First-principles data

Formula	Space group	Case	Functional	Result	observed
Ba2KO	Cmme	-	r2SCAN+rVV10	energy of formation -1.41 eV per atom	-
AlOs2Ta	Fm-3m	-	DFT-r2SCAN	energy of formation -0.65 eV per atom	-
Hf4N3	R-3m	temperature: 1600	PET-MAD	difference between the largest and the smallest expansion along the cell's axes, from 300 K to 1600 K, in dynamics under a universal potential 0.9 10⁻⁶/K	-
ilmenite-type Cl3MnNa	-	-	r2SCAN+U+rVV10	volume 22.9 Å³ per atom	volume = 23.36 Å³/atom (diffraction)
Ba3Co2O9	R-3c	temperature: 300, mass of: Co, mass: 300.0	Boltzmann equation in r2SCAN, with Co's mass set to 300	mean width of the phonons, as a share of their frequency, at 300 K by the Boltzmann equation in r2SCAN, with one element's mass changed 2.09 %; share of the lattice thermal conductivity that is tunnelling between modes at 300 K by the Boltzmann equation in r2SCAN, with one element's mass changed 7.95 %; share of the heat-carrying phonons' scattering that is by four-phonon collisions at 300 K by the Boltzmann equation in r2SCAN, with one element's mass changed 6.7 %; free path beyond which half of the heat is carried at 300 K by the Boltzmann equation in r2SCAN, with one element's mass changed 24.2 nm	-
Al4O8Ti	C2/m	-	DFT-HSE06	net moment 0.00 μB per atom	-
Cu2BeSiTe4	I-42m	-	an optimally tuned hybrid (PBE-based)	tuned share of exact exchange at short range 31.0 %; spread of the Wannier function that it's tuned on 3.06 Å²	-
BiIrZr	F-43m	-	DFT-HSE06	calculated least direct gap 0.91 eV	-
τ-B6Co20Ti3	-	-	DFT-r2SCAN	volume 9.9 Å³ per atom	-
Sr2PtZnGa2	Cm	no spin	DFT-r2SCAN	volume 23.6 Å³ per atom	-
Fe3Si2V	C2/m	no spin	DFT-r2SCAN	volume 10.6 Å³ per atom	-
Ge3W5 (100) surface	I4/mcm	-	DFT-r2SCAN	surface energy 1.49 J/m²	-